First-principles data

With LDA, we obtain for hexagonal WMoS<sub>2</sub>Se<sub>2</sub> in #187 (-3% isotropic strain within the (0001) plane) a volume of 17.3 Å³/atom.
With PBE+D3(BJ), we obtain for ReVS2Se2 in P3m1 (at 1.5 GPa) a volume of 17.0 Å³/atom.
With r²SCAN, we obtain for K2SnBr6 in P21/c (-1.5% biaxial strain in the (001) plane) a lattice constant a of 7.346 Å, a lattice constant b of 7.583 Å, a lattice constant c of 12.94 Å, a density of 3.760 g/cm³, a mean distance to the nearest neighbour of 2.785 Å and a shortest distance from Sn to its first shell of neighbours of 2.626 Å. Experimentally, K2SnBr6 (P21/c) has a = 7.435, b = 7.437 Å (single crystal, single-crystal X-ray diffraction, on the paper's own axes). Experimentally, unstrained K2SnBr6 (phase not stated) has a density of 3.783 g/cm³.
Calculations on In5PAs2Sb2 in Imm2 (+3% biaxial strain in the (001) plane) with MACE-MPA-0+D3(BJ) (machine-learned potential) yield an energy relative to the unstrained cell of 7.756 meV/atom and a mean in-plane stress, positive in tension of 1.356 GPa.
With r²SCAN+D3(BJ), we obtain for Sb2Te3 in R-3m (-2% biaxial strain in the (0001) plane) a calculated smallest direct gap of 0.374 eV.
Calculations on Sr3Cd in Fm-3m with PW91 yield an energy of formation of -0.09 eV/atom.
Calculations on rutile VO<sub>2</sub> with GGA-PBE (remark: doubtful: it includes the strain energy of another functional's geometry) yield an energy of formation of -2.34 eV/atom. Experiment gives it a formation enthalpy of -713 kJ/mol, or -2.46 eV/atom (tetragonal).
Calculations on an isolated sheet of lead bismuth telluride (PbBi<sub>2</sub>Te<sub>4</sub>) with r²SCAN yield an ionization energy of 5.57 eV.